With HSE, we obtain for Ra2BiTaO6 [Fm-3m] a volume per atom of 16.2 A^3/atom. With r²SCAN, we obtain for the Li-Zr-Sn compound LiZrSn [P63/mmc] a volume per atom of 19.5 A^3/atom. Calculations on Mg2Ni6B (magnesium nickel boride) [P4/mmm] with r²SCAN yield a volume per atom of 11.2 A^3/atom. With r2SCAN+rVV10, we obtain for F4O2Tl2W [C2] a volume per atom of 16.1 A^3/atom. Calculations on the V-Pt compound V3Pt [Pm-3m] with GGA-PBE yield a volume per atom of 14.0 A^3/atom. Experiment gives it a volume of 15.04 Å³/atom (diffraction). With r²SCAN, we obtain for BMnSi [Pnma] a volume per atom of 9.5 A^3/atom. Calculations on LaMnSb [P4/nmm] with r²SCAN yield a volume per atom of 25.9 A^3/atom. Calculations on the La-Ni-Bi compound LaNiBi [F-43m] with r²SCAN yield a volume per atom of 25.1 A^3/atom. With GGA-PBEsol, we obtain for AsLaPRu2 [P4/nmm] a volume per atom of 17.7 A^3/atom. Calculations on Tl3SnSbSe4 [Cm] with r2SCAN+rVV10 yield a volume per atom of 30.7 A^3/atom. Calculations on GeHf3N [Cmcm] with r²SCAN yield a volume per atom of 16.1 A^3/atom. Calculations on Rb2LiInF6 (rubidium lithium indium fluoride) [C2/c] with r²SCAN yield a volume per atom of 19.5 A^3/atom. Calculations on KIrF6 (potassium iridium fluoride) [P42/m] with r²SCAN yield a volume per atom of 16.1 A^3/atom. Calculations on Na3CeCl7 [P63mc] (no spin) with r2SCAN+rVV10 yield a volume per atom of 24.6 A^3/atom. Calculations on NiRuAsO6 [P312] with r2SCAN+U yield a volume per atom of 10.2 A^3/atom. Calculations on Fe3(HPO4)2(OH)5·H2O [P1] with r2SCAN+U+rVV10 yield a volume per atom of 9.2 A^3/atom.